With G0W0@r2SCAN, plus r2SCAN's shift by spin-orbit coupling, we obtain for BiPS4 in Ibca (using the r2SCAN-rVV10 relaxed structure) a theoretical least direct gap of 2.11 eV.
With HSE06+D3, we obtain for Li2CdGeS4 in Pmn21 a theoretical least direct gap of 3.63 eV. Measurements on it find a band gap of 3.15 eV.
With G0W0@r2SCAN, plus r2SCAN's shift by spin-orbit coupling, we obtain for elpasolite BiNaCs2Cl6 (using the r2SCAN-rVV10 relaxed structure) a theoretical least direct gap of 5.52 eV.
With DD-RSH-CAM with spin-orbit coupling, we obtain for chalcopyrite InAgS2 (using the r²SCAN-relaxed structure) a theoretical least direct gap of 1.94 eV. In the lab, InAgS2 (I-42d) shows a band gap of 1.87 eV (300 K).